Q: What does r²SCAN+SOC give for Cu4SiGeTe6 (Cm, #8) (ε_biax = -1.6% in the (100) plane)?
A: The density of states within about 0.4 eV of the Fermi level is 0.194 states/eV per atom.

Task: estimate the r2SCAN result for Ti2Co3NiAl10 (Amm2, #38) (under uniaxial strain of +1.6% in the [010] direction).
Answer: longest distance from Al to its first shell of neighbours 2.972 Å and mean transverse strain -0.338 %

Q: What does HSE06 give for Sc6MgZnO2 (Fm-3m, #225) (ε_biax = -0.8% in the (110) plane)?
A: The calculated band gap is 0.00 eV.

Task: estimate the DD-PBE0 result for Si2H7N3O2 (P-1, #2).
Answer: calculated band gap 6.68 eV

In the lab, unstrained ZrO2 (P21/c) shows a band gap of 5.5 eV.
Q: What does HSE06 give for monoclinic ZrO2 (P21/c) (+4.5% shear strain between [100] and [010])?
A: The calculated band gap is 5.30 eV.

Q: What does r2SCAN give for Ni7Si (P-6m2) (remark: doubtful)?
A: The lowest optical phonon at the zone centre (negative if imaginary) is 105.8 cm⁻¹.

Q: What does LAK give for CdAsP (C2, #5) (keeping the CdSbP lattice)?
A: The calculated band gap is 0.85 eV.

When C10H7F2N3O (P-1) is measured, the volume is 10.66 Å³/atom (294 K, diffraction).
Task: estimate the r²SCAN+D3(BJ) result for C10H7F2N3O (P-1, #2).
Answer: volume 9.9 Å³/atom